DFT results

1. Zr3CuAu2Ga3Sn3 in P-1, -3% biaxial strain in the (010) plane, other dimensions held: PET-MAD-S 1.6 (machine-learned potential) (remark: without LO-TO splitting) top optical phonon 255 cm-1
2. SrMgGa2 in R3m: PBEsol (remark: without LO-TO splitting) top optical phonon 213 cm-1
3. Ti3MoCN in Imm2: MACE-MPA-0 (machine-learned potential) (remark: without LO-TO splitting) top optical phonon 656 cm-1
4. Mg4LaCd in P4/mmm: HISS (remark: without LO-TO splitting) top optical phonon 229 cm-1
5. La2SbTe in R3m: PET-MAD-S 1.6 (machine-learned potential) (remark: without LO-TO splitting) top optical phonon 138 cm-1
6. PdIn in Pm-3m: LDA (remark: without LO-TO splitting) top optical phonon 150 cm-1
7. tungstenite (tungsten disulfide) in P6_3/mmc, P = 2 GPa: r2SCAN+D3(BJ) (remark: without LO-TO splitting) top optical phonon 450 cm-1; vs lab value: WS2 (P63/mmc) at ambient pressure: highest zone-centre phonon 438.3 cm⁻¹ (powder, 300 K, infrared reflectance)
8. Sn2Ge5C in Cmm2, (100) biaxial strain, ε∥ = +1.6%, ε⊥ = 0: PET-OMat-S (machine-learned potential) (remark: without LO-TO splitting) top optical phonon 442 cm-1
9. Hg2Cd4SeTe5 in P3m1: PBEsol (remark: without LO-TO splitting) top optical phonon 181 cm-1
10. BaMgGa3 in I-4m2: HSE06 (remark: without LO-TO splitting) top optical phonon 228 cm-1
11. Mn2CoGa in F-43m, biaxially strained by +0.8% in the (111) plane: r2SCAN (remark: without LO-TO splitting) top optical phonon 285 cm-1
12. BeHgGeS4 in I-4, constrained to the BeHgGeSe4 lattice: r2SCAN (remark: without LO-TO splitting) top optical phonon 445 cm-1